Formula, Symmetry, System, Theory, Remark, Result, experiment
Sr2AgCuS4, "C2/m, no. 12", -, GGA-PBEsol, -, K0 51 GPa, -
SnSi3Ge4, "R3m, no. 160", -, HISS+SOC, -, computed direct band gap 0.549 eV, -
TiNbVW, "F-43m, no. 216", -1.5% (001) biaxial strain, GGA-PBEsol, -, DOS within ~0.2 eV of EF 1.591 states/eV per atom; average Fermi velocity 3.966 10⁵ m/s; strain energy 5.713 meV atom⁻¹; mean in-plane normal stress in the tension-positive convention -4.166 GPa, -
FeNi2Te4, "C2/m, no. 12", "+3% (001) biaxial strain, out-of-plane dimension fixed", r²SCAN, -, net magnetic moment μ 0.25 μ_B/atom, -
SnWS3Se, "P3m1, no. 156", -, r2SCAN+rVV10, -, density 6.222 g cm⁻³; avg. NN distance rNN 2.515 Å; length of lattice vector a 3.511 Å; unit-cell edge length c 11.94 Å; mean W-site bond distance (CN = 6) 2.463 Å, -
W2CuGa, "Pmmm, no. 47", -, LDA, doubtful, average Fermi velocity 5.292 10⁵ m/s, -
InGa3P3Sb, "P3m1, no. 156", -0.8% (11-20) biaxial strain, HSEsol+SOC, -, strain energy 1.551 meV atom⁻¹; mean in-plane normal stress in the tension-positive convention -1.358 GPa, -
Zn2YSi2, "P4/mmm, no. 123", -, optB88-vdW, -, DOS within ~0.4 eV of EF 0.331 states/eV per atom, -
CsSr2O6I, R-3, -, SevenNet-l3i5+D3(BJ) (machine-learned potential), -, cell volume per atom 17.8 Å3/atom, -
SrNi2Si2, "I4/mmm, no. 139", -2.4% (001) biaxial strain, r²SCAN, -, lowest optical phonon frequency at Γ (imaginary shown as negative) 139.8 cm^-1, -
Sc2HfIr2, "P-3m1, no. 164", [11-20] axis strained uniaxially by +0.75%, rev-vdW-DF2, -, DOS within ~0.2 eV of EF 0.589 states/eV per atom, -
InGaSe2Te, "Cm, no. 8", -0.75% (001) biaxial strain, optPBE-vdW, -, cell volume per atom 29.3 Å3/atom, -
CoSn2, Fm-3m, -, r²SCAN, -, cell volume per atom 19.3 Å3/atom, CoSn2 (I4/mcm): volume = 18.42 Å³/atom (diffraction)
LiFeBr4, "I-4, no. 82", -, HISS, -, net magnetic moment μ 0.83 μ_B/atom, -
Ti2Ge5C7, "R3m, no. 160", +2.4% (0001) biaxial strain, HSE, -, computed Eg 1.70 eV, -
Al4PSb3, "I-42m, no. 121", lattice parameters set to Al4AsSb3 values, MACE-MPA-0 (machine-learned potential), -, lowest optical phonon frequency at Γ (imaginary shown as negative) 77.13 cm^-1, -
VPb2Cl6, C2/m, -, rVV10, -, cell volume per atom 26.0 Å3/atom, -
AlB3N4, "P-43m, no. 215", -, r²SCAN, -, "lowest optical phonon frequency at Γ (imaginary shown as negative) 473.0 cm^-1; κl,avg (300 K) 135.3 W/(m·K); orientation-averaged phonon thermal conductivity at 300 K for isotopically pure material 143.2 W/(m·K)", -
AgSn2, "Fm-3m, no. 225", -, WC, doubtful, DOS within ~0.2 eV of EF 0.545 states/eV per atom; average Fermi velocity 10.28 10⁵ m/s, -
Ti2Ta3, "R-3m, no. 166", -, r²SCAN, -, out-of-plane (c-axis) ρλ product 6.264 10⁻¹⁶ Ω m², -
CdZn5S5Se, "P3m1, no. 156", -, r2SCAN+D3(BJ), -, computed direct band gap 1.796 eV, -
BaSrTa2N2Se4, "I4mm, no. 107", -, LDA, doubtful: it includes the strain energy of another functional's geometry, E_form -1.15 eV/atom, -
CsMgSbBr6, "P312, no. 149", at 6 GPa, BEEF-vdW, -, computed Eg 2.62 eV, -
ZnPbAs2, "R3m, no. 160", -, LDA, doubtful: it includes the strain energy of another functional's geometry, E_form 0.03 eV/atom, -